Simulation summary

DFT-PBEsol predicts that Cu₂SbBr (P3m1, no. 156) has a theoretical density of 6.356 g cm⁻³, an average nearest-neighbor distance ⟨d_NN⟩ of 2.403 Å, a unit-cell parameter a of 3.626 Å, a unit-cell parameter c of 7.543 Å and an average first-shell bond length around the Cu site of 2.467 Å.
PBE+D3(BJ) gives ZnMg₂Cl₆ (C2/m, no. 12) a volume of 22 Å³/atom.
LDA (VWN) gives SrPdZnGe2 (I-4m2) (+3% uniaxial strain along [100]) a density of states within about 0.2 eV of the Fermi energy of 0.350 states/eV per atom.
r²SCAN+rVV10 gives Hf3ZrSe8 (Cmmm) (remark: doubtful) a density of states within about 0.4 eV of the Fermi energy of 0.272 states/eV per atom.
DFT (r2SCAN) gives a sheet of CdI2 a CBM depth below vacuum of 3.6 eV.
rev-vdW-DF2 predicts that CsGeClI₂ (P4/mmm, no. 123) has a frequency of the lowest Γ-point optical mode (negative values denote imaginary frequencies) of -146.3 cm^-1.
DFT-PBEsol gives AlIn₂As₃ (P3m1, no. 156) a theoretical density of 5.053 g cm⁻³, an average nearest-neighbor distance ⟨d_NN⟩ of 2.542 Å, a unit-cell parameter a of 4.208 Å, a unit-cell parameter c of 10.31 Å and an average first-shell bond length around the As site of 2.570 Å.
DFT-PBEsol predicts that Nb₂BiTaLi₄O₁₂ (R3, no. 146) (+3% uniaxial strain along [0001]) has an average electron effective mass of 2.30 m_e.
PET-OMat-S (machine-learned potential) gives AlAgLi₂ (Fm3̄m, no. 225) a compression modulus of 42 GPa.
DFT-PBEsol gives cubic perovskite cesium lead trifluoride (+1.5% biaxial strain in the (001) plane) a volume of 23 Å³/atom. Measurements on unstrained CsPbF3 (Pm-3m) find a volume of 21.77 Å³/atom (diffraction).
HSE06@PBE predicts that ordered GeS₀.₁₂₅Se₀.₈₇₅ (Pm, no. 6) (+2.4% biaxial strain in the (001) plane, other dimensions held) has a calculated electronic band gap of 1.5 eV.
DFT-PBEsol predicts that NaMgBO3 (C2/c) (-0.5% uniaxial strain along [100]) (remark: doubtful) has a reciprocal of the direction-averaged inverse hole effective mass of 1.671 m_e.
DFT-PBEsol gives ordered Sc₀.₅In₀.₅N (C2/m, no. 12) (-0.8% biaxial strain in the (001) plane) an average electron effective mass of 0.38 m_e.
rVV10 predicts that GeBi₄Te₇ (P3̄m1, no. 164) (at 6 GPa) has a unit-cell parameter a of 4.294 Å, a unit-cell parameter c of 23.20 Å, a theoretical density of 8.076 g cm⁻³, an average nearest-neighbor distance ⟨d_NN⟩ of 3.039 Å, a min. Te–1NN distance of 2.960 Å and a longest Te–X distance (X = first-shell neighbor) of 3.213 Å. In experiments on GeBi4Te7 (P-3m1) at ambient pressure, a = 4.36, c = 23.92 Å (powder XRD). In experiments on GeBi4Te7 (trigonal, P-3m1) at ambient pressure, the density is 7.638 g/cm³ (calculated from lattice parameters).
DFT (LDA) predicts that NiCo₂Fe₃ (P2/m, no. 10) (+2% biaxial strain in the (100) plane) has a density of states within about 0.4 eV of the Fermi energy of 0.980 states/eV per atom, a spin polarization near the Fermi level of -64.18 % and a maximum local spin moment of 2.744 Bohr magnetons.
SevenNet-0 (machine-learned potential) predicts that TaTi₂Hf₂N₅ (R3m, no. 160) has a polycrystalline shear modulus in the Voigt-Reuss-Hill approximation of 89.46 GPa, a Hill-averaged Young's modulus of 242.8 GPa, a stiffness matrix element C11 of 391.8 GPa, a stiffness matrix element C12 of 204.0 GPa, a stiffness matrix element C13 of 250.6 GPa and a stiffness matrix element C33 of 354.1 GPa.
DFT-PBEsol gives Pb₂MgSe₂Te (Imm2, no. 44) (-1.5% biaxial strain in the (010) plane) a strain energy per atom of 6.028 meV/atom and an avg. in-plane stress (+ = tension) of -2.391 GPa.
r²SCAN+rVV10 gives PtTaS₂Se₂ (C2/m, no. 12) a volume of 22 Å³/atom.
mBJ predicts that In₂GeSiO₇ (Cm, no. 8) has a calculated electronic band gap of 4.6 eV.
DFT-PBEsol predicts that hexagonal lithium peroxide (P6₃/mmc, no. 194) (+1.5% biaxial strain in the (0001) plane, other dimensions held) has a low-frequency dielectric constant of 10.
PET-OMat-S (machine-learned potential) gives IrTa₂ (I4/mcm, no. 140) a frequency of the lowest Γ-point optical mode (negative values denote imaginary frequencies) of 67.80 cm^-1.
DFT-PBEsol predicts that AlB3N4 (Pm) (+3.6% shear strain between [100] and [010]) (remark: doubtful) has a reciprocal of the direction-averaged inverse hole effective mass of 0.943 m_e.
DFT (LDA) predicts that Al₃HfCo₄ (Im3̄m, no. 229) has a density of states within about 0.2 eV of the Fermi energy of 0.573 states/eV per atom and a maximum local spin moment of 0.000 Bohr magnetons.
DFT-PBEsol gives cubic perovskite LAO (+2.4% biaxial strain in the (001) plane) a theoretical density of 6.421 g cm⁻³, an average nearest-neighbor distance ⟨d_NN⟩ of 2.050 Å, a min. O–1NN distance of 1.855 Å, a longest O–X distance (X = first-shell neighbor) of 1.931 Å and an ε_⊥ (normal to the (001) plane) of -1.638 %. As measured, unstrained LaAlO3 (pseudocubic perovskite, R-3c) has a density of 6.51 g/cm³ (single crystal, 298 K).
DFT (r2SCAN) gives aluminum a density of states within about 0.2 eV of the Fermi energy of 0.366 states/eV per atom, an average Fermi velocity of 14.91 10⁵ m/s, a polycrystalline shear modulus in the Voigt-Reuss-Hill approximation of 40.92 GPa, a Hill-averaged Young's modulus of 107.1 GPa, a stiffness matrix element C11 of 140.9 GPa and a stiffness matrix element C12 of 69.41 GPa. Experimentally, it has a shear modulus of 25 GPa (approximate), a Young's modulus of 69 GPa (bulk), a C11 of 108.2 GPa (single crystal, 293 K, isothermal) and a C12 of 63 GPa (cubic, single crystal, 298 K).
PBE+U gives CoLi₃B₃O₇ (P1̄, no. 2) a volume of 10 Å³/atom.
DFT-PBE gives FeKSSe (Cc, no. 9) (+2.4% biaxial strain in the (001) plane) (remark: not the ground state) a volume of 27 Å³/atom.
DFT-PBE gives MoHfN₂ (P3̄m1, no. 164) (-1% biaxial strain in the (10-10) plane) a density of states within about 0.2 eV of the Fermi energy of 0.293 states/eV per atom, a strain energy per atom of 4.515 meV/atom and an avg. in-plane stress (+ = tension) of -6.539 GPa.
LAK predicts that VWN₂ (Pmm2, no. 25) has a density of states within about 0.2 eV of the Fermi energy of 0.494 states/eV per atom and an average Fermi velocity of 3.927 10⁵ m/s.
PET-MAD-S 1.6 (machine-learned potential) predicts that SnGe2Si (Cm) (R3m order with 75% unlike pairs) has a total energy minus that of the Cm configuration in which 62% of pairs are unlike of 32.99 meV/atom.
DFT (LDA) predicts that CdSnO3 (C2/m) (-2.4% biaxial strain in the (100) plane, other dimensions held) (remark: doubtful) has a reciprocal of the direction-averaged inverse hole effective mass of 1.068 m_e.
DFT (r2SCAN) predicts that ordered TaW₀.₅Mo₀.₅P₂ (P3m1, no. 156) has a heat of formation of -0.8 eV/atom.